First-principles data

MACE-MPA-0 (machine-learned potential) run on CeCu2SiGe (space group No. 107) finished: volume = 17.1 Å³ per atom
PET-MAD-S 1.6+D3(BJ) (machine-learned potential) run on indium gallium aluminum arsenide (InGa2Al2As5) (space group No. 8) finished: volume = 23.5 Å³ per atom
GGA-PBE run on RuNi2Si6 (space group Immm) finished: volume = 13.9 Å³ per atom
MACE-MPA-0 (machine-learned potential) run on Au-Cu-Sn compound AuCuSn2 (space group No. 164) finished: volume = 21.5 Å³ per atom
PBE+D3(BJ) run on SnPbI4 (space group P2/m) finished: volume = 41.0 Å³ per atom
PET-OMat-S (machine-learned potential) run on iron boride (FeB) (space group No. 62) finished: volume = 8.0 Å³ per atom [lab value: volume 8.23 Å³/atom (300 K, diffraction)]
DFT-LDA run on 1T-HfSe2 (space group P-3m1) finished: volume = 23.1 Å³ per atom
SevenNet-0 (machine-learned potential) run on Fe-Co-Pd compound FeCo2Pd3 (space group No. 8) (remark: doubtful: it relaxed to a cell whose proportions differ from the given one's by over 8%) finished: volume = 13.8 Å³ per atom
GGA-PBE run on Au4Pb2AsP2Sb (space group No. 8) finished: volume = 25.2 Å³ per atom
PET-MAD-S 1.6 (machine-learned potential) run on Zr-Ir compound Zr2Ir (space group No. 140) finished: volume = 20.3 Å³ per atom
r²SCAN run on MgPbSeTe (space group No. 160) finished: volume = 27.7 Å³ per atom
GGA-PBEsol run on TiGe2O6 (space group No. 21) finished: volume = 17.7 Å³ per atom